DFT results

MnFe3 (P4/mmm, no. 123) by MEAM (force field) -> volume 11.8 Å³ per atom
lutetium monoselenide (LuSe) (P63/mmc, no. 194) by PET-MAD-S 1.6 (machine-learned potential) -> volume 22.4 Å³ per atom [observed: LuSe (Fm-3m): volume = 21.67 Å³/atom (diffraction)]
V4MnCrAl2 (P-4m2, no. 115), periodic 1/1 multilayer by PET-OMat-S (machine-learned potential) -> volume 13.1 Å³ per atom
Ta4Al3Si3 (P2/c), 2 + 2 superlattice by PET-OMat-S (machine-learned potential) -> volume 15.8 Å³ per atom
Mo4Co2CuNi (Pmm2, no. 25), periodic 1/1 multilayer by r2SCAN -> volume 12.9 Å³ per atom
TiNbPd4Al2 (P-6m2, no. 187), periodic 1/1 multilayer by PET-OMAD-S (machine-learned potential) -> volume 15.7 Å³ per atom
MgNbFeCo (P4/mmm, no. 123), periodic 2/2 multilayer by r2SCAN -> volume 13.4 Å³ per atom
Na2SrSeS (P-3m1, no. 164), periodic 2/2 multilayer by PET-OMat-S (machine-learned potential) -> volume 26.7 Å³ per atom